Calculated properties

At the PET-OMAD-S (machine-learned potential) level, Ti3MoN2 (#44) shows a lowest optical phonon at the zone centre (negative if imaginary) of 197.2 cm⁻¹.
According to DFT (PBEsol), Cd2ZnF6 (#164) has a volume of 12.2 Å³ per atom.
At the DFT (PBEsol) level, FePtPdNi (#47) (uniaxially strained by +2% along [010]) shows a volume of 13.2 Å³ per atom.
According to DFT (PBE), PbZn2S2Se (#156) has a formation energy of -0.57 eV per atom.
At the PET-OMat-S (machine-learned potential) level, PtNiGeSi (#6) (+1% (100) biaxial strain) shows an energy relative to the unstrained cell of 1.414 meV/atom and a mean in-plane stress, positive in tension of 1.512 GPa.
According to bond-order (force field), Cd4SeTe3 (#160) (+2% (10-10) biaxial strain) has a volume of 33.0 Å³ per atom.
At the r2SCAN meta-GGA level, Ti3SiO8 (C2) shows a calculated smallest direct gap of 3.969 eV.
At the HSE06 hybrid DFT level, cubic BaZrO3 (-3% (001) biaxial strain) shows a calculated smallest direct gap of 4.866 eV. In the lab, unstrained BaZrO3 (cubic perovskite, Pm-3m) shows a smallest direct gap of 4.86 eV (UV-visible transmittance).